Computed values

DFT-PBEsol predicts that ordered Zr0.25Ti0.75O2 [Cm] (under biaxial strain of +2% in the (010) plane) has a V/N of 12.3 Å3/atom.
GLLB-SC predicts that ordered Cd0.75Zn0.25Te [Cm] (under biaxial strain of -3% in the (001) plane) has a me* of 0.09 m_0.
PET-OMat-S (machine-learned potential) gives YSc2N3 [Cmcm] (-2.25% uniaxial strain along [010]) (remark: without LO-TO splitting) a highest Γ-point phonon frequency of 600 cm-1.
LAK gives NiAs-type aluminum arsenide a DOS within ~0.2 eV of EF of 0.124 states/eV per atom and a relative energy vs. the wurtzite polymorph of 416.2 meV atom⁻¹.
Stillinger-Weber (force field) predicts that HgZn3Se2Te2 [Pmm2] (+0.5% uniaxial strain along [100]) has an E_strain of 0.132 meV atom⁻¹ and a longitudinal stress in uniaxial tension (+) or compression (−) of 0.315 GPa.
PBE+D3 predicts that ordered GaSe0.75S0.25 [P3m1] has a lowest zone-center optical phonon frequency (negative if imaginary) of 18.24 cm-1.
DFT-r2SCAN gives MgZnSc4O8 [F-43m] (+2.4% uniaxial strain along [001]) a V/N of 12.1 Å3/atom.
WC predicts that ordered Mg0.5Zn0.5O [R-3m] has a hole eff. mass (directional harmonic avg.) of 1.088 m_0.
DFT-PBEsol predicts that MgGa2S2Se2 [C2] has a V/N of 23.3 Å3/atom.
MACE-MPA-0 (machine-learned potential) gives Pb2TeS [R-3m] (+2% uniaxial strain along [11-20]) an E_strain of 1.697 meV atom⁻¹ and a longitudinal stress in uniaxial tension (+) or compression (−) of 0.877 GPa.
PET-OMat-S (machine-learned potential) gives Li12CrMoN8 [P-4m2] a bulk modulus B0 of 83 GPa.
PET-OMAD-S (machine-learned potential) predicts that laurite (ruthenium disulphide) (under uniaxial strain of -4.5% in the [111] direction, other dimensions fixed) has an E_strain of 29.74 meV atom⁻¹ and a longitudinal stress in uniaxial tension (+) or compression (−) of -15.26 GPa.
PET-OMat-S (machine-learned potential) predicts that ordered AlAs0.5Sb0.5 [R3m] has an E_f of -0.28 eV per atom.
PET-OMat-S (machine-learned potential) predicts that TiWCo3Al3 [P-4m2] has a V/N of 13.3 Å3/atom.
DFT (LDA) predicts that WMoS2Se2 [P-6m2] has a hole eff. mass (directional harmonic avg.) of 0.750 m_0.
As measured, SrHg (Pm-3m) has a volume of 30.93 Å³/atom (diffraction). PBEsol+D3(BJ) gives SrHg [Pm-3m] a V/N of 28.7 Å3/atom.
DFT-r2SCAN gives ordered Cd0.75Zn0.25S0.5Se0.5 [Cm] an E_f of -0.79 eV per atom.
PET-MAD-S 1.6 (machine-learned potential) predicts that HfTiIr2Si4 [Pm] has a V/N of 14.9 Å3/atom.
Measurements on unstrained BaTiO3 (Pm-3m) find a band gap of 3.41 eV (thermal gap from high-temperature equilibrium conductivity (above 600 C), conductivity minimum vs PO2). DFT-HSE06 gives cubic barium titanium oxide [Pm-3m] (under biaxial strain of +1.2% in the (001) plane) a theoretical band-gap energy of 2.92 eV.
DFT-PBE gives HgZn2Sn3P6 [P-4m2] (under biaxial strain of +2% in the (110) plane) an E_strain of 5.059 meV atom⁻¹ and an average in-plane normal stress (+ tensile, − compressive) of 1.711 GPa.
DFT-PBE predicts that cadmium(II) fluoride [P4_2/mnm] (+2.4% equibiaxial strain in (001), other strain components zero) has an E_strain of 7.852 meV atom⁻¹ and an average in-plane normal stress (+ tensile, − compressive) of 3.120 GPa.
SCAN gives Pt2NBr [P-4m2] a theoretical band-gap energy of 0.00 eV.
Experimentally, Si3N4 (c (cubic), Fd-3m) has a band gap of 4.8 eV. B3LYP predicts that willemite-II silicon nitride has a theoretical lowest direct bandgap of 6.312 eV.
DFT-PBE predicts that TaVO5 [Pm] has a calculated density of 5.730 g/cm^3, an average nearest-neighbour interatomic distance of 1.830 Å, a unit-cell edge length a of 3.838 Å, a cell parameter along the b axis of 3.678 Å, a lattice parameter c of 6.517 Å and a β (conventional cell) of 100.8 °.
DFT-PBE gives Ag3As [Pm-3m] a theoretical band-gap energy of 0.00 eV.
DFT-PBE predicts that BaNiO3-type barium zirconium selenide (P = 3 GPa) has a lowest zone-center optical phonon frequency (negative if imaginary) of -30.71 cm-1.
DFT-PBEsol predicts that Co5Pd3 [Pm] (under biaxial strain of -1% in the (100) plane) has a distance from Pd to its farthest first-shell neighbor of 2.765 Å and an out-of-plane strain normal to (100) of 0.862 %.
DFT-PBEsol predicts that NbRu4MoC6 [P-6m2] has a V/N of 10.0 Å3/atom.
MACE-MPA-0 (machine-learned potential) predicts that Zr2NbN3 [Immm] has an E_f of -1.49 eV per atom.
optB88-vdW gives elpasolite cesium sodium scandium chloride (remark: doubtful) a hole eff. mass (directional harmonic avg.) of 1.688 m_0.
DFT-r2SCAN gives CuPd2AuSn2 [P-3m1] (P = 10 GPa) a V/N of 16.0 Å3/atom.
EAM (force field) gives WCu [Pm-3m] (remark: doubtful: the cell is unstable against strain in DFT) a longitudinal sound velocity vl (polycrystalline) of 5.188 km s⁻¹, a transverse sound velocity vt of the polycrystalline aggregate of 2.651 km s⁻¹ and a ΘD (elastic) of 366.6 K.